Relaxed structures from a DFT study of Zn on Y's site in Y3Al5O12 (Ia-3d)

They can include metastable forms and reference structures, such as a clean host or a free molecule. Learned potentials proposed many of the starting structures, and made any amorphous part.

A periodic cell (Al20O48Y11Zn, charge -1), relaxed in r2SCAN with forces of up to 0.13 eV/Å left:
80
Lattice="6.0052 6.0052 -6.0052 6.0052 6.0052 6.0052 6.0052 -6.0052 -6.0052" pbc="T T T"
O 11.704 0.644 -10.237
Al 10.601 0.001 -9.03
Al 9.019 2.989 -9.02
Al 14.999 2.994 -9.004
O 13.226 2.454 -8.594
O 9.413 1.195 -8.428
Al 11.993 3.027 -7.49
O 8.419 3.333 -7.24
O 7.793 -0.378 -6.622
O 6.612 -4.206 -6.403
O 11.397 1.796 -6.372
O 12.613 4.227 -6.355
Al 9.009 -1.516 -6.019
Y 9.013 1.49 -6.01
Al 9.018 4.488 -6.039
Y 15.028 4.51 -6
Al 6.04 5.995 -5.984
O 6.596 1.77 -5.677
O 7.797 5.619 -5.58
O 10.238 -0.387 -5.436
O 13.802 6.37 -5.389
O 8.397 -2.63 -4.793
O 14.415 2.655 -4.783
O 9.62 3.372 -4.805
Y 6.021 -3.04 -4.5
Al 5.998 2.971 -4.523
Y 11.998 3.01 -4.501
O 6.381 -0.595 -4.225
O 12.372 0.61 -4.216
O 11.605 5.412 -4.213
O 8.673 1.185 -3.636
O 15.423 4.797 -3.598
O 9.274 7.199 -3.588
O 4.77 2.381 -3.389
O 7.218 3.43 -3.392
O 13.228 8.393 -3.382
Y 4.507 -0.001 -3.004
Al 7.515 0.004 -3.013
Y 10.51 -0.003 -3.008
Al 3.012 3.005 -2.999
Al 8.975 3.026 -3.015
Al 10.421 5.986 -3.005
Y 13.514 6.003 -3.007
Zn 7.51 6.296 -2.708
O 4.789 -2.395 -2.638
O 10.786 2.417 -2.637
O 13.225 3.621 -2.641
O 8.648 -1.212 -2.396
O 2.623 1.213 -2.408
O 9.312 4.783 -2.362
O 6.388 0.597 -1.791
O 5.743 5.423 -1.812
O 11.608 6.587 -1.81
Y 6.036 3.026 -1.539
Al 12.006 3.015 -1.509
Y 12.009 9.005 -1.515
O 8.404 2.608 -1.206
O 3.613 3.367 -1.225
O 9.624 8.643 -1.208
O 4.241 -0.384 -0.623
O 10.235 0.369 -0.591
O 7.796 6.42 -0.548
O 11.405 4.215 -0.366
Al 6 0.006 0.001
Y 2.975 1.466 0.022
Al 9.016 1.497 0.01
Y 8.995 4.508 -0.038
Al 6.021 6.011 -0.011
Al 12.002 5.995 -0.015
Al 9.029 7.525 0.023
O 5.399 1.781 0.362
O 6.618 4.217 0.371
O 11.4 10.209 0.366
O 10.228 6.372 0.606
O 9.615 2.64 1.211
Al 6.008 2.991 1.486
O 8.635 4.786 2.405
O 4.778 3.574 2.614
Al 7.5 5.997 3.005
O 6.343 5.374 4.186

A periodic cell (Al20O48Y11Zn, charge +1, atomic moments summing to 1.8 μB), relaxed in r2SCAN with forces of up to 0.27 eV/Å left:
80
Lattice="6.0052 6.0052 -6.0052 6.0052 6.0052 6.0052 6.0052 -6.0052 -6.0052" pbc="T T T"
O 11.789 0.59 -10.174
Al 10.574 -0.001 -9.014
Al 9.022 2.99 -9.016
Al 14.985 3.004 -8.989
O 13.235 2.475 -8.608
O 9.416 1.199 -8.418
Al 11.998 3.018 -7.49
O 8.416 3.34 -7.24
O 7.789 -0.376 -6.619
O 6.605 -4.221 -6.378
O 11.405 1.789 -6.371
O 12.604 4.229 -6.356
Al 9.012 -1.505 -6.016
Y 9.012 1.486 -6.025
Al 9.033 4.473 -6.037
Y 15.015 4.51 -5.997
Al 6.016 5.988 -6
O 6.601 1.773 -5.664
O 7.778 5.591 -5.518
O 10.248 -0.377 -5.442
O 13.794 6.378 -5.4
O 8.413 -2.638 -4.794
O 14.422 2.658 -4.778
O 9.616 3.367 -4.796
Y 6.034 -2.992 -4.493
Al 5.989 2.982 -4.532
Y 12.012 3.021 -4.496
O 6.38 -0.612 -4.224
O 12.375 0.619 -4.199
O 11.603 5.408 -4.212
O 8.646 1.199 -3.624
O 15.422 4.802 -3.603
O 9.239 7.164 -3.602
O 4.795 2.388 -3.377
O 7.234 3.518 -3.417
O 13.229 8.394 -3.38
Y 4.509 -0.002 -3.009
Al 7.498 -0.001 -3.005
Y 10.508 0.004 -3.001
Al 3.017 3.012 -3.002
Al 8.987 3.006 -3.026
Al 10.453 6.001 -3.006
Y 13.511 6.002 -3.007
Zn 7.508 6.055 -2.945
O 4.792 -2.391 -2.634
O 10.774 2.439 -2.631
O 13.231 3.612 -2.63
O 8.649 -1.195 -2.388
O 2.636 1.219 -2.397
O 9.238 4.843 -2.412
O 6.378 0.611 -1.788
O 5.776 5.411 -1.839
O 11.604 6.598 -1.803
Y 6.035 2.99 -1.517
Al 12.009 3.012 -1.499
Y 12.007 8.984 -1.515
O 8.411 2.636 -1.219
O 3.63 3.382 -1.226
O 9.615 8.64 -1.218
O 4.216 -0.368 -0.618
O 10.244 0.374 -0.569
O 7.784 6.409 -0.513
O 11.384 4.222 -0.379
Al 5.996 0.002 0.003
Y 2.981 1.494 -0.024
Al 9.01 1.505 0.005
Y 8.986 4.515 0.016
Al 6.027 6.024 -0.002
Al 12.001 6 -0.01
Al 9.028 7.529 0.019
O 5.378 1.781 0.372
O 6.605 4.217 0.367
O 11.404 10.22 0.359
O 10.224 6.373 0.61
O 9.634 2.621 1.22
Al 6.003 2.991 1.493
O 8.639 4.786 2.393
O 4.767 3.562 2.624
Al 7.521 6.006 2.999
O 6.375 5.386 4.201

A periodic cell (Al20O48Y11Zn, atomic moments summing to 0.9 μB), relaxed in r2SCAN with forces of up to 0.12 eV/Å left:
80
Lattice="6.0052 6.0052 -6.0052 6.0052 6.0052 6.0052 6.0052 -6.0052 -6.0052" pbc="T T T"
O 11.767 0.593 -10.185
Al 10.574 -0.002 -9.013
Al 9.02 2.996 -9.011
Al 14.975 3 -8.986
O 13.227 2.472 -8.622
O 9.414 1.201 -8.417
Al 12.005 3.017 -7.499
O 8.417 3.345 -7.233
O 7.792 -0.375 -6.619
O 6.601 -4.212 -6.381
O 11.403 1.794 -6.376
O 12.608 4.226 -6.357
Al 9.015 -1.507 -6.019
Y 9.013 1.492 -6.013
Al 9.017 4.492 -6.027
Y 15.021 4.508 -6.004
Al 6.043 5.982 -6.001
O 6.601 1.777 -5.661
O 7.795 5.616 -5.497
O 10.248 -0.378 -5.446
O 13.798 6.377 -5.398
O 8.415 -2.638 -4.799
O 14.42 2.656 -4.784
O 9.617 3.371 -4.801
Y 6.037 -3.002 -4.49
Al 6 2.986 -4.518
Y 12.01 3.008 -4.502
O 6.383 -0.607 -4.22
O 12.364 0.621 -4.202
O 11.61 5.409 -4.21
O 8.659 1.196 -3.625
O 15.418 4.801 -3.601
O 9.256 7.176 -3.595
O 4.787 2.388 -3.377
O 7.222 3.522 -3.394
O 13.228 8.394 -3.378
Y 4.504 0 -3.006
Al 7.512 0 -3.007
Y 10.513 0.001 -3.004
Al 3.014 3.007 -3.005
Al 8.971 3.006 -3.03
Zn 7.504 6.034 -2.969
Al 10.453 6.002 -3.006
Y 13.515 6.003 -3.005
O 4.789 -2.391 -2.635
O 10.772 2.448 -2.631
O 13.229 3.614 -2.633
O 8.657 -1.197 -2.387
O 2.628 1.215 -2.4
O 9.258 4.831 -2.413
O 6.383 0.606 -1.791
O 5.76 5.414 -1.829
O 11.609 6.599 -1.802
Y 6.038 2.999 -1.527
Al 12.006 3.016 -1.5
Y 12.01 9.003 -1.507
O 8.415 2.635 -1.211
O 3.626 3.375 -1.227
O 9.616 8.638 -1.213
O 4.227 -0.375 -0.62
O 10.249 0.375 -0.562
O 7.793 6.395 -0.532
O 11.387 4.228 -0.377
Al 5.998 -0.001 0
Y 2.968 1.472 -0.013
Al 9.016 1.505 0.009
Y 8.976 4.527 0.007
Al 6.041 6.027 -0.007
Al 12.002 6.004 -0.006
Al 9.015 7.517 0.013
O 5.383 1.776 0.37
O 6.602 4.21 0.368
O 11.402 10.215 0.366
O 10.228 6.377 0.611
O 9.631 2.628 1.222
Al 6.002 2.988 1.493
O 8.632 4.789 2.395
O 4.766 3.554 2.624
Al 7.503 6.005 3
O 6.356 5.381 4.194
